First-principles data

MoSiC2 (P3m1), +3% biaxial strain in the (11-20) plane / PET-MAD-S 1.6 (machine-learned potential) / average volume per atom 12.0 Å³/atom
LiNbS3 (R3c) / DFT-PBEsol / average volume per atom 18.7 Å³/atom
NbVO5 (Cm), -1.6% biaxial strain in the (001) plane / DFT-PBEsol / cell parameter a 12.10 Å / lattice parameter b 3.642 Å / unit-cell parameter c 4.049 Å / crystal density 4.166 g/cc / average distance from each atom to its closest neighbor 1.758 Å / minimum distance from Nb to its nearest neighbors 1.771 Å
CoNiSn2 (Pmm2, no. 25), -1.2% strain applied along the [100] axis / DFT-PBE / longest center-to-vertex distance in the Co coordination polyhedron 3.052 Å / mean transverse normal strain 0.517 %
Mg2CdZn3O6 (Cm) / MACE-MPA-0 (machine-learned potential) / average volume per atom 13.0 Å³/atom
CPbSiSn (P3m1, no. 156) / PET-OMat-S (machine-learned potential) (remark: without LO-TO splitting) / ω_max(Γ) 758 cm⁻¹
gallium nitride (GaN) (P-6m2, no. 187) / PBE+D3(BJ) / average volume per atom 10.1 Å³/atom [measured: GaN (P63mc): volume = 11.52 Å³/atom (diffraction)]
Al4Ni3Pt (P4/mmm, no. 123) / DFT-PBEsol / electronic density of states near the Fermi level (within about 0.2 eV) 0.412 states/eV per atom